compound & space group & system & theory & remark & result & measured \\
\hline
ferroelectric LiTaO3 & R3c & - & PBEsol0 & - & theoretical largest energy gap near the Fermi level 6.097 eV; theoretical HOMO-LUMO energy gap ΔE$_{HL}$ 6.097 eV & optical gap = 4.7 eV (near-stoichiometric ferroelectric LiTaO3, UV-visible-NIR absorption) \\
angelellite (Fe4As2O11) & P-1 & - & HISS & not the ground state & theoretical largest energy gap near the Fermi level 3.462 eV; theoretical HOMO-LUMO energy gap ΔE$_{HL}$ 3.462 eV; maximum local spin moment 4.219 Bohr magnetons & ordered moment = 4.37 μB (for Fe, neutron powder diffraction) \\
HgZn$_2$Se$_3$ & #156 & In$_\text{Zn}$ defect (site 4 of 4), 1 in every 12 substituted & HSE06 & - & theoretical largest energy gap near the Fermi level 0.505 eV; theoretical HOMO-LUMO energy gap ΔE$_{HL}$ 0.000 eV & - \\
Na$_5$CuO$_2$S & #123 & Ag$_\text{Cu}$ defect, 1 in every 4 substituted & vdW-DF2 & - & theoretical largest energy gap near the Fermi level 1.513 eV; theoretical HOMO-LUMO energy gap ΔE$_{HL}$ 1.513 eV & - \\
SrTeO4 & I41/a & neutral Sr vacancy, 24-atom cell & TM & - & theoretical largest energy gap near the Fermi level 1.266 eV; theoretical HOMO-LUMO energy gap ΔE$_{HL}$ 0.000 eV & - \\
stannite CZGeS & - & rhodium-on-copper substitution (Rh$_\text{Cu}$), 1 in 8 & DD-r2SCANH & doubtful: a hybrid seldom loses a moment, so this one has probably kept a false state from its start & theoretical largest energy gap near the Fermi level 0.337 eV; theoretical HOMO-LUMO energy gap ΔE$_{HL}$ 0.000 eV; net μ$_{spin}$ per cell 0.000 Bohr magnetons; maximum local spin moment 0.000 Bohr magnetons & undoped Cu2ZnGeS4 (stannite, I-42m): band gap = 2.25 eV (300 K, direct) \\
LiMnO$_2$ & #70 & - & B3LYP & - & theoretical largest energy gap near the Fermi level 3.795 eV; theoretical HOMO-LUMO energy gap ΔE$_{HL}$ 3.795 eV; maximum local spin moment 3.397 Bohr magnetons & LiMnO2 (Pmmn): ordered moment = 3.69 μB (for Mn, 11 K, neutron powder diffraction) \\
AlB$_4$P$_3$As$_2$ & #160 & Sb$_\text{As}$ defect (4-fold site), 1 in every 14 substituted & evGW@r2SCAN & - & theoretical largest energy gap near the Fermi level 1.049 eV; theoretical HOMO-LUMO energy gap ΔE$_{HL}$ 1.049 eV & - \\
BaAgF$_5$ & #2 & neutral Va$_\text{F}$ defect (site 2 of 5), 28-atom host supercell & HSE06 & - & theoretical largest energy gap near the Fermi level 3.726 eV; theoretical HOMO-LUMO energy gap ΔE$_{HL}$ 2.277 eV; net μ$_{spin}$ per cell 1 Bohr magnetons; maximum local spin moment 0.591 Bohr magnetons & - \\
AgSnInSe3 & Cmcm & Ge substituting for Sn, 1 in 6 & LDA & - & theoretical largest energy gap near the Fermi level 0.484 eV; theoretical HOMO-LUMO energy gap ΔE$_{HL}$ 0.484 eV & - \\
ordered AlAs$_{0.75}$Sb$_{0.25}$ & #38 & P$_\text{Sb}$ defect, 1 in every 4 substituted & r2SCAN+D3(BJ) & - & theoretical largest energy gap near the Fermi level 1.317 eV; theoretical HOMO-LUMO energy gap ΔE$_{HL}$ 1.317 eV & - \\
GdAlO$_3$ perovskite & - & Zn$_\text{Al}$ defect, 1 in every 8 substituted & r2SCAN0 & - & theoretical largest energy gap near the Fermi level 5.839 eV; theoretical HOMO-LUMO energy gap ΔE$_{HL}$ 1.748 eV; net μ$_{spin}$ per cell 57 Bohr magnetons; maximum local spin moment 6.961 Bohr magnetons & undoped GdAlO3 (Pnma): optical gap = 7.08 eV (host exciton energy) \\
ZrS2Br2 & - & neutral Zr vacancy in a sheet, 30-atom cell & HISS & - & theoretical largest energy gap near the Fermi level 2.553 eV; theoretical HOMO-LUMO energy gap ΔE$_{HL}$ 0.229 eV & - \\
CaVF4 & I41md & Br substituting for F (next to 1 Ca and 2 V), 1 in 16 & HSE06 & - & theoretical largest energy gap near the Fermi level 3.400 eV; theoretical HOMO-LUMO energy gap ΔE$_{HL}$ 3.400 eV; net μ$_{spin}$ per cell 12 Bohr magnetons; maximum local spin moment 2.479 Bohr magnetons & - \\
TiPtS2Se2 & Pm & - & DD-RSH-CAM & - & theoretical largest energy gap near the Fermi level 0.955 eV; theoretical HOMO-LUMO energy gap ΔE$_{HL}$ 0.955 eV & - \\
VMoNbS$_6$ & - & atomically thin sheet & HISS & - & theoretical largest energy gap near the Fermi level 1.182 eV; theoretical HOMO-LUMO energy gap ΔE$_{HL}$ 0.643 eV & - \\
InAl4PAs4 & Imm2 & Si substituting for Al (site 2 of 4), 1 in 20 & HSE06 & - & theoretical largest energy gap near the Fermi level 1.814 eV; theoretical HOMO-LUMO energy gap ΔE$_{HL}$ 0.000 eV & - \\
Sn$_2$Si$_4$C$_5$Ge & #3 & - & rMGGAC & - & theoretical largest energy gap near the Fermi level 0.671 eV; theoretical HOMO-LUMO energy gap ΔE$_{HL}$ 0.671 eV & - \\
Ag2ZnI4 & Pmn21 & Hg substituting for Zn, 1 in 4 & r2SCAN & - & theoretical largest energy gap near the Fermi level 2.087 eV; theoretical HOMO-LUMO energy gap ΔE$_{HL}$ 2.087 eV & - \\
Mg$_2$Cd$_2$S$_3$Se & #156 & - & HSE06 & - & theoretical largest energy gap near the Fermi level 2.376 eV; theoretical HOMO-LUMO energy gap ΔE$_{HL}$ 2.376 eV & - \\
Sr$_2$SnF$_8$ & #12 & Sb$_\text{Sn}$ defect, 1 in every 4 substituted & HSE06 & - & theoretical largest energy gap near the Fermi level 3.479 eV; theoretical HOMO-LUMO energy gap ΔE$_{HL}$ 1.667 eV; net μ$_{spin}$ per cell 1 Bohr magnetons; maximum local spin moment 0.231 Bohr magnetons & - \\
alpha-PbO$_2$ & #60 & Lu$_\text{Pb}$ defect, 1 in every 16 substituted & HSE06 & - & theoretical largest energy gap near the Fermi level 0.725 eV; theoretical HOMO-LUMO energy gap ΔE$_{HL}$ 0.725 eV; net μ$_{spin}$ per cell 1 Bohr magnetons; maximum local spin moment 0.489 Bohr magnetons & undoped PbO2 (β, P42/mnm): optical gap = 1.7 eV \\
In$_4$Ta$_4$CO$_{15}$ & #1 & - & HSE06 & - & theoretical largest energy gap near the Fermi level 2.362 eV; theoretical HOMO-LUMO energy gap ΔE$_{HL}$ 2.362 eV; maximum local spin moment 1.165 Bohr magnetons & - \\
GaBAs$_2$ & #122 & neutral Ga$_\text{i}$ defect, 64-atom host supercell & HSE06 & - & theoretical largest energy gap near the Fermi level 0.844 eV; theoretical HOMO-LUMO energy gap ΔE$_{HL}$ 0.000 eV & - \\
ZrSn4S2Se8 & P1 & neutral Se vacancy (site 5 of 8), 30-atom cell & HSE06+D3(BJ) & - & theoretical largest energy gap near the Fermi level 0.740 eV; theoretical HOMO-LUMO energy gap ΔE$_{HL}$ 0.000 eV & - \\
ordered GeS$_{0.25}$Te$_{0.75}$ & #8 & neutral Va$_\text{Te}$ defect (site 1 of 4), 32-atom host supercell & HSE06 & - & theoretical largest energy gap near the Fermi level 0.615 eV; theoretical HOMO-LUMO energy gap ΔE$_{HL}$ 0.615 eV & - \\
Cs$_2$KRhF$_6$ & #225 & Ba$_\text{K}$ defect, 1 in every 4 substituted & LDA & - & theoretical largest energy gap near the Fermi level 1.376 eV; theoretical HOMO-LUMO energy gap ΔE$_{HL}$ 0.000 eV & - \\
weberite-type Na$_2$NiCrF$_7$ & - & neutral Va$_\text{F}$ defect (next to 1 Cr), 44-atom host supercell & HSE06 & not the ground state & theoretical largest energy gap near the Fermi level 3.132 eV; theoretical HOMO-LUMO energy gap ΔE$_{HL}$ 3.132 eV; net μ$_{spin}$ per cell 21 Bohr magnetons; maximum local spin moment 3.200 Bohr magnetons & - \\
Ba4NiO6 & R-3c & - & GAM & - & theoretical largest energy gap near the Fermi level 0.763 eV; theoretical HOMO-LUMO energy gap ΔE$_{HL}$ 0.763 eV & - \\
3R-CuInO$_2$ & - & Gd$_\text{In}$ defect, 1 in every 7 substituted & r2SCAN & - & theoretical largest energy gap near the Fermi level 0.925 eV; theoretical HOMO-LUMO energy gap ΔE$_{HL}$ 0.925 eV & - \\
HfGeO$_4$ & #15 & - & M11 & - & theoretical largest energy gap near the Fermi level 11.99 eV; theoretical HOMO-LUMO energy gap ΔE$_{HL}$ 11.99 eV & - \\
CaV$_2$O$_6$ & #12 & Pb$_\text{V}$ defect, 1 in every 6 substituted & HSE06 & doubtful & theoretical largest energy gap near the Fermi level 2.758 eV & - \\